Electronic dielectric constant: calculated and measured

### triclinic CuWO4
| source | value | notes |
|---|---|---|
| measured | 4.5 | along c, fit to index dispersion from interference fringes |
| r2SCAN shifted to the HSE06 gap | 5.05 | calculated |
| HSE06, on the structure from r2SCAN+U | 4.87 | calculated |
| PBEsol+U | 5.93 | calculated |
| DFT-HSE06 | 4.85 | calculated |

### AgInTe2 (I-42d)
| source | value | notes |
|---|---|---|
| measured | 11.9 | 298 K |
| measured | 6.48 | 300 K, E perpendicular to [111] |
| DFT-r2SCAN | 9.75 | calculated |
| r2SCAN+rVV10 with independent particles and HSE06's gap, on the r2SCAN+rVV10 structure | 9.04 | calculated |
| r2SCAN+rVV10 shifted to the HSE06 gap | 9.04 | calculated |
| r2SCAN+rVV10 with independent particles and G0W0's gap, on the r2SCAN+rVV10 structure | 9 | calculated |
| r2SCAN+rVV10 with independent particles and r2SCAN+rVV10's gap, on the r2SCAN+rVV10 structure | 10.2 | calculated |

### HfS2 (P-3m1)
| source | value | notes |
|---|---|---|
| measured | 5.3 | CdI2 type, in the basal plane, 298 K, infrared reflectance |
| measured | 6.3 | in the basal plane, FTIR micro-reflectance |
| measured | 6.2 | in the basal plane, infrared reflectivity |
| DFT-r2SCAN | 6.96 | calculated |

### alpha-N (Pa-3)
| source | value | notes |
|---|---|---|
| measured | 1.51 | 11 K, THz pulsed spectroscopy and FTIR |
| r2SCAN+rVV10 shifted to the HSE06 gap | 1.82 | calculated |

### spinel CdIn2S4
| source | value | notes |
|---|---|---|
| measured | 6.5 | - |
| DFT (LDA) | 7.51 | calculated |
| DFT-r2SCAN | 6.36 | calculated |
| PBE0 | 6.03 | calculated |
| DFT-HSE06 | 6.08 | calculated |
| DFT-PBEsol | 7.37 | calculated |

### AgGaTe2 (I-42d)
| source | value | notes |
|---|---|---|
| measured | 11.86 | chalcopyrite, in the basal plane |
| r2SCAN+rVV10 with independent particles and HSE06's gap | 9.22 | calculated |
| DFT-r2SCAN | 9.92 | calculated |
| r2SCANh | 8.85 | calculated |
| r2SCAN+rVV10 shifted to the HSE06 gap | 9.23 | calculated |
| r2SCAN+rVV10 with independent particles and HSE06's gap, on the r2SCAN+rVV10 structure | 9.23 | calculated |

### orthorhombic PbCl2
| source | value | notes |
|---|---|---|
| measured | 4.5 | square of refractive index |
| DFT-PBEsol | 5.195 | calculated |
| r2SCAN and r2SCAN+rVV10 | 4.72 | calculated |
| r2SCAN shifted to the HSE06 gap + SOC | 4.96 | calculated |
| DFT-HSE06 | 4.55 | calculated |
| DFT-r2SCAN | 4.72 | calculated |

### monoclinic TlInS2
| source | value | notes |
|---|---|---|
| measured | 6.55 | in the basal plane, 300 K, Wemple-DiDomenico fit to the visible and near-infrared index |
| DFT-r2SCAN | 6.19 | calculated |
| r2SCAN+rVV10 shifted to the HSE06 gap | 6.65 | calculated |

### SnP2S6 (R3)
| source | value | notes |
|---|---|---|
| measured | 6.645 | single crystal, in the basal plane, constant term A |
| measured | 4.551 | single crystal, along c, constant term A |
| DFT-HSE06 | 5.84 | calculated |
| r2SCAN and r2SCAN+rVV10 | 6.22 | calculated |
| DFT-r2SCAN | 6.22 | calculated |
| r2SCAN+rVV10 shifted to the HSE06 gap | 6.52 | calculated |
| HSE06, on the structure from r2SCAN+rVV10 | 5.81 | calculated |

### wurtzite InN (P63mc)
| source | value | notes |
|---|---|---|
| measured | 8.4 | wurtzite, 300 K |
| HSEsol | 7.11 | calculated |
| DFT-HSE06 | 7.2 | calculated |
| HSE06+D3 | 6.94 | calculated |

### NaCl-type KI
| source | value | notes |
|---|---|---|
| measured | 2.69 | NaCl structure, square of refractive index |
| DFT-PBEsol | 2.949 | calculated |
| DFT-PBE | 2.8 | calculated |
| DFT-r2SCAN | 2.78 | calculated |
| r2SCAN and r2SCAN+rVV10 | 2.78 | calculated |
| PBE0 | 2.67 | calculated |

### alpha-Sr2VO4 (I4/mmm)
| source | value | notes |
|---|---|---|
| measured | 5.83 | polycrystal, 280 K, Lorentz fit to infrared reflectivity |
| measured | 5.93 | tetragonal K2NiF4-type, ceramic, 13 K, infrared reflectivity |
| r2SCAN+U shifted to the HSE06 gap | 4.27 | calculated |
| PBEsol+U | 5.26 | calculated |
| DFT-HSE06 | 4.36 | calculated |

### fluorapatite (Ca5(PO4)3F)
| source | value | notes |
|---|---|---|
| measured | 2.67 | apatite, along c |
| DFT-HSE06 | 2.67 | calculated |
| DFT-r2SCAN | 2.76 | calculated |
| r2SCAN shifted to the HSE06 gap | 2.72 | calculated |

### anhydrite II (CaSO4)
| source | value | notes |
|---|---|---|
| measured | 2.5 | anhydrite, polycrystal, optical frequencies |
| DFT-r2SCAN | 2.59 | calculated |
| DFT-PBEsol | 2.743 | calculated |
| DFT-HSE06 | 2.52 | calculated |
| r2SCAN shifted to the HSE06 gap | 2.63 | calculated |

### rock-salt BaTe (Fm-3m)
| source | value | notes |
|---|---|---|
| measured | 5.3 | rock-salt |
| DFT-HSE06 | 5.27 | calculated |
| r2SCAN and r2SCAN+rVV10 | 5.37 | calculated |
| DFT-r2SCAN | 5.299 | calculated |
| DFT-PBEsol | 6.311 | calculated |
| DFT (LDA) | 6.571 | calculated |

### rock-salt BaS
| source | value | notes |
|---|---|---|
| measured | 4.64 | rock-salt |
| DFT-PBE | 4.807 | calculated |
| DFT-HSE06 | 4.28 | calculated |
| PBE0 | 4.24 | calculated |
| DFT (LDA) | 5.152 | calculated |
| DFT-PBEsol | 5.003 | calculated |